Simulation summary

* SbTe4 [P4/mcc, #124]: PET-OMat-S (machine-learned potential) mean atomic volume 34.1 Å³/atom
* GaAlO3 [R32, #155], (10-10)-plane biaxial strain: -2.4%: r2SCAN meta-GGA mean atomic volume 8.8 Å³/atom
* KSr2AsCl2 [P-6m2, #187]: PBE+D3(BJ) mean atomic volume 31.1 Å³/atom
* Ga2PSb [P3m1, #156]: WC mean atomic volume 24.7 Å³/atom
* InGaZnO4 [R3m, #160], (0001)-plane biaxial strain: -2%: CHGNet 0.3.0 (machine-learned potential) mean atomic volume 11.9 Å³/atom
* Ti3SiSe8 [C2/m, #12]: DFT (PBEsol) mean atomic volume 20.6 Å³/atom
* θ-TaN: DFT-LDA mean atomic volume 10.4 Å³/atom [experiment: volume = 10.78 Å³/atom (diffraction)]
* SiSn [Imm2, #44], (001)-plane biaxial strain: +1.2%: DFT (PBEsol) mean atomic volume 27.1 Å³/atom
* ZrNbN2 [P4/mmm, #123]: PET-MAD-S 1.6 (machine-learned potential) mean atomic volume 11.5 Å³/atom
* zinc-blende InP [F-43m], -0.75% uniaxial strain along [110]: GFN1-xTB (tight binding) mean atomic volume 26.6 Å³/atom [experiment: unstrained InP (F-43m): volume = 25.03 Å³/atom (diffraction)]
* HgZn2SeTe2 [P3m1, #156], at 4 GPa: Stillinger-Weber (force field) mean atomic volume 26.3 Å³/atom
* Ni3Cu [I4/mmm, #139], +1.5% uniaxial deformation along [110]: MEAM (force field) mean atomic volume 11.2 Å³/atom